Task: estimate the hybrid DFT (HSE06) result for Pb6Bi3IBr2 (space group C2/m).
Answer: cell volume per atom 35.8 Å³/atom

Q: What does DFT (r2SCAN) give for LaHfSbO6 (space group P312)?
A: The cell volume per atom is 14.4 Å³/atom.

Q: What does optB88-vdW give for the barium tantalum oxide Ba2TaO4 (space group I4/mmm) (at 2 GPa)?
A: The cell volume per atom is 16.0 Å³/atom.

Q: What does DFT-LDA give for ordered AlSb0.75As0.25 (space group R-3m)?
A: The cell volume per atom is 21.4 Å³/atom.

Q: What does MS0 give for In3Al3Sb2As4 (space group P3m1) (at 1 GPa)?
A: The cell volume per atom is 27.5 Å³/atom.

Q: What does DFT (r2SCAN) give for the barium indium oxide Ba2In2O5 (space group I-42m)?
A: The cell volume per atom is 17.4 Å³/atom.
Experimentally, Ba2In2O5 (Ima2) has a volume of 16.97 Å³/atom (diffraction).

Q: What does r2SCAN+SOC give for Zr4ZnGa (space group I422)?
A: The cell volume per atom is 20.1 Å³/atom.

Q: What does MACE-MPA-0 (machine-learned potential) give for LiZn2GaS4 (space group I-42m) (at 15 GPa)?
A: The cell volume per atom is 17.1 Å³/atom.

Task: estimate the r2SCAN-L result for Na2AlGaS4 (space group I-42m).
Answer: cell volume per atom 19.6 Å³/atom

Q: What does HSEsol give for Be2CdZn2Te5 (space group I-4m2)?
A: The cell volume per atom is 26.5 Å³/atom.

Q: What does r2SCAN0 give for ordered Cd0.8Zn0.2Se0.4Te0.6 (space group Imm2)?
A: The cell volume per atom is 30.9 Å³/atom.

Q: What does DFT-LDA give for AlB2N3 (space group Cm)?
A: The cell volume per atom is 8.4 Å³/atom.